DFT results

orthorhombic Mo1 N2 Ti3 (Imm2), -0.75% [010] uniaxial strain by MS2 → electronic DOS in a window of about ±0.2 eV centered on the Fermi energy 0.656 states/eV per atom
rhombohedral Co1 Ru1 Si4 (R$\bar{3}$m), at a pressure of 20 GPa by WC → electronic DOS in a window of about ±0.2 eV centered on the Fermi energy 0.321 states/eV per atom
cubic Bi1 In1 (Fm$\bar{3}$m) by PET-OMat-S (machine-learned potential) → V/N 32 Å³/atom [measured: Bi1 In1 (P4/nmm): volume = 29.88 Å³/atom (diffraction)]
AuAg7InBi (Pm) by LAK → electronic DOS in a window of about ±0.2 eV centered on the Fermi energy 0.290 states/eV per atom